DFT results

formula  symmetry  system  measured  functional  remark  volume [A^3/atom]
ZrPtNiZn  No. 44  -  -  HSE06  -  15.4
TiSnTe  No. 129  -  -  r2SCAN  -  22.5
cubic perovskite LiTaO3  -  -  LiTaO3 (R3c): volume = 10.57 Å³/atom (293 K, diffraction)  r2SCAN  -  12.1
Cr2RhAu5  No. 139  -  -  PBEsol  -  15.8
rhombohedral Bi2Te3  -  under uniaxial strain of -1.5% in the [11-20] direction  unstrained Bi2Te3 (R-3m): volume = 33.95 Å³/atom (diffraction)  rev-vdW-DF2  -  35.9
Zr5Nb  C2/m  -  -  HSE06  -  22.3
Hf3TiMo2Pt2  No. 107  -  -  MACE-MPA-0 (machine-learned potential)  -  17.6
Al3PSb2  No. 44  (001) in-plane biaxial strain of +4.5%  -  PBEsol  -  27.0
V6RhSi  No. 200  -  -  HISS  -  12.8
CuSi2P3  No. 44  at 6 GPa  -  PET-OMAD-S (machine-learned potential)  -  16.8
Mo3WO12  No. 8  at 4 GPa  -  PET-MAD-S 1.6 (machine-learned potential)  -  13.7
Zn5S2Se3  No. 44  under uniaxial strain of -1.2% in the [010] direction  -  Stillinger-Weber (force field)  -  21.6
CsRb2P  No. 225  -  -  HSE06  -  37.8
beta-cristobalite SiO2  No. 122  under uniaxial strain of +2% in the [110] direction  unstrained SiO2 (P3121): volume = 12.56 Å³/atom (diffraction)  BKS (force field)  doubtful  17.0
TaNbO2Br4I2  No. 8  -  -  rVV10  -  28.0
L12 TaCo3  Pm-3m  -  volume = 12.36 Å³/atom (diffraction)  LAK  -  12.2
LaYO3  No. 12  -  -  LDA  -  14.3
Ga3BP4  No. 160  under uniaxial strain of -2% in the [0001] direction  -  r2SCAN  -  17.9
Zr3S2Se2Te2  No. 156  -  -  rVV10  -  26.8
InGa3Sb2  No. 164  -  -  rSCAN  -  24.0
Y3Sc2Ga2N7  No. 139  -  -  r2SCAN  -  12.5
Cd3PBrI2  No. 6  under uniaxial strain of -0.75% in the [010] direction  -  r2SCAN  -  35.4
K2NaI2Br  No. 71  -  -  PBEsol  -  37.4
ScIn5N6  No. 156  -  -  r2SCAN  -  15.4
MgSe  R3m  +1.6% uniaxial strain along [1-100]  -  PBEsol  -  26.3
CsAlBiH  P3m1  -  -  PET-MAD-S 1.6 (machine-learned potential)  -  30.2
ScBiO4  No. 15  -  -  r2SCAN  -  12.0
La2NiGa  No. 160  -  -  r²SCAN+SOC  -  24.8
α-FeSi2  -  under uniaxial strain of -1% in the [001] direction  unstrained FeSi2 (P4/mmm): volume = 12.47 Å³/atom (diffraction)  rVV10  -  12.6
Be2Si2N3Sb  No. 5  -  -  optPBE-vdW  -  14.1
In4GaP2Sb3  No. 160  (0001) in-plane biaxial strain of -2%  -  PBEsol  -  28.7
CaO2  Cmcm  -  -  HSE06  -  14.2